DFT results

PBEsol gives Mn substituting for Co in L12 TaCo3 [Pm-3m] (1 in 24) a lattice parameter a of 3.594 Å, a mean dopant–neighbour distance over the 12 closest atoms of 2.548 Å and a relative change in volume per atom of 0.356 %. r2SCAN gives Te substituting for P (site 2 of 3) in SrP2 [P21/c] (1 in 24) a lattice parameter a of 6.188 Å, a b lattice parameter of 12.01 Å, a lattice parameter c of 7.638 Å, a mean dopant–neighbour distance over the 2 closest atoms of 2.810 Å and a relative change in volume per atom of 2.140 %. r2SCAN gives Ti5Pt5Ge2Si3 [Imm2] a lattice parameter a of 4.169 Å, a b lattice parameter of 20.85 Å and a lattice parameter c of 5.902 Å. r2SCAN predicts that Heusler NbNi2Sn has a lattice parameter a of 6.149 Å, a ρ of 9.399 g/cc, an average nearest-neighbor distance of 2.663 Å and a shortest interatomic distance d_min of 2.663 Å. Experiment gives it a = 6.16 Å (experimental value quoted from Boff 1996) and a density of 9.34 g/cm³ (AlCu2Mn type, powder, X-ray density).